compound	symmetry	system	experimental value	method	result
Sc₂AlN₃	No. 164	-	-	DFT (PBEsol)	second-order elastic constant C33 483.7 GPa; second-order elastic constant C44 146.7 GPa
tetragonal perovskite monostrontium ruthenate	No. 140	at 5 GPa	SrRuO3 (Pnma) at ambient pressure: volume = 12.08 Å³/atom (diffraction)	DFT (PBEsol)	volume per atom 11.6 Å³/atom
SnSi3Ge4	Amm2	-1.2% biaxial strain in the (001) plane	-	TASK	calculated energy band gap 0.50 eV
wurtzite gallium(III) nitride	No. 186	-	volume = 11.52 Å³/atom (diffraction)	DFT (r2SCAN)	volume per atom 11.7 Å³/atom
antimony tritelluride	No. 166	-	volume = 31.24 Å³/atom (diffraction)	DFT-LDA	volume per atom 30.5 Å³/atom
SnGe₂SiO₈	No. 35	-	-	DFT-LDA	formation enthalpy -2.17 eV atom⁻¹
Ti₂NiCo₃	No. 38	-	-	DFT (PBEsol)	formation enthalpy -0.31 eV atom⁻¹
titanium(IV) sulfide	-	2D sheet	-	HSE03	calculated energy band gap 0.40 eV